Rb3YCl6 (P21/c) was studied in r2SCAN+rVV10, where its volume equals 33.0 Å³ per atom.

Within r²SCAN, RhVO4 (#30) is found to have a volume of 10.0 Å³ per atom.

Within r2SCAN+rVV10, Au2TcBr6 (I4/m) is found to have a volume of 30.1 Å³ per atom.

Br (#141) was studied in r2SCAN+D3, where its volume equals 28.5 Å³ per atom. When Br (Cmce) is measured, the volume is 32.99 Å³/atom (170 K, diffraction).

Within r²SCAN, LaIr2PtIn4 (#123) is found to have a volume of 22.1 Å³ per atom.

Within r2SCAN+rVV10, SrAlON (#24) is found to have a volume of 13.8 Å³ per atom.

TlBiCdF6 (#174) was studied in HSE, where its volume equals 14.8 Å³ per atom.

Li9Cr3N8 (#25) was studied in r²SCAN, where its volume equals 9.8 Å³ per atom.

Within r2SCAN+rVV10, HgBO2 (#2) is found to have a volume of 14.6 Å³ per atom.

YSbOI (#160) was studied in r²SCAN, where its volume equals 28.2 Å³ per atom.

Within GGA-PBE, AcRh2Zn2 (I4/mmm) is found to have a volume of 19.7 Å³ per atom.

Within r²SCAN, Pd4HgZn2Sn (#123) is found to have a volume of 15.9 Å³ per atom.

Within r2SCAN+U+rVV10, Cr2O3F (#9) is found to have a volume of 9.9 Å³ per atom.

Within r2SCAN+rVV10, K2Ti6O12S (C2/m) is found to have a volume of 14.2 Å³ per atom.

Mg3CoO4 (#166) was studied in r2SCAN+U, where its volume equals 9.4 Å³ per atom.

LiZn2InSe4 (Pmn21) was studied in r²SCAN, where its volume equals 24.4 Å³ per atom.